At the MACE-MPA-0 (machine-learned potential) level, tetragonal Ca4AsSbO in I4mm (-0.8% (100) biaxial strain) shows a lowest zone-center optical phonon frequency (negative if imaginary) of 78.28 1/cm.

At the r2SCAN meta-GGA level, tetragonal GaInLi2Se4 in I-4 (remark: without LO-TO splitting) shows an ω_max(Γ) of 351 1/cm.

At the v2-sregTM level, tetragonal Cd4S2SeTe in P4mm shows a mean density of states in a window of roughly ±0.2 eV centred on E_F of 0.094 states/eV per atom.

According to r2SCAN meta-GGA, tetragonal AlPd3 in I4/mmm has an E_form of -0.62 eV atom⁻¹.

At the HSE06 hybrid DFT level, orthorhombic Sc4Sb3Se in Cmmm shows a Debye temperature from elastic constants of 335.1 K.

According to r²SCAN+rVV10, monoclinic Al3GaAs3Sb in Cm has an average electron effective mass of 0.29 mₑ.

At the EAM (force field) level, tetragonal CuAg2Mg in I4/mmm (biaxially strained by +2.4% in the (110) plane, cell otherwise fixed) shows an E(ε) − E(0) of 12.33 meV/atom and an average in-plane stress (tensile positive) of 4.472 GPa.

According to r2SCAN meta-GGA, trigonal V2NbTiN4 in P3m1 has an intrinsic resistivity at 300 K of 41.5 μΩ-cm.

At the vdW-DF-C09 level, cubic Cu4TaMg in F-43m shows a calculated band gap of 0.00 eV.

At the OFR2 level, tetragonal Al5IrTi in P4/mmm shows a cell volume per atom of 16.0 Å³/atom.

According to DFT (PBEsol), Mg2Hg2SSeTe2 in Cmm2 has a cell volume per atom of 29.5 Å³/atom.

In the lab, Al4CO4 (Cmc21) shows a formation enthalpy of -2303 kJ/mol (powder, 298.15 K, vapour pressure measurements). At the r2SCAN meta-GGA level, tetragonal aluminium tetraoxycarbide (Al4CO4) in I-4 shows an E_form of -2.45 eV atom⁻¹.

According to DFT (PBEsol), tetragonal GaInCa2N2 in P4mm has a B_0 of 80 GPa.

At the DFT (PBEsol) level, MoSiSb in P4/nmm shows a mean density of states in a window of roughly ±0.2 eV centred on E_F of 0.693 states/eV per atom, a G_VRH of 65.02 GPa, a Young's modulus E in the Hill approximation of 170.4 GPa, a C11 of 201.0 GPa, a C12 of 155.9 GPa and a C13 of 116.2 GPa.

According to BEEF-vdW, monoclinic Y5Si2O12 in C2/m (remark: doubtful: it includes the strain energy of another functional's geometry) has an E_form of -3.27 eV atom⁻¹.

At the PET-OMat-S (machine-learned potential) level, orthorhombic AlTlMn4 in Cmmm shows a B_0 of 165 GPa.